We ran PET-OMat-S (machine-learned potential) on Ni4SiHf3 (Pm, No. 6) and found that its volume per atom is 15.0 Å³ per atom. When SrTiO3 (P4mm) is calculated with SevenNet-l3i5 (machine-learned potential), the volume per atom is 12.4 Å³ per atom. As measured, SrTiO3 (Pm-3m) has a volume of 11.91 Å³/atom (diffraction).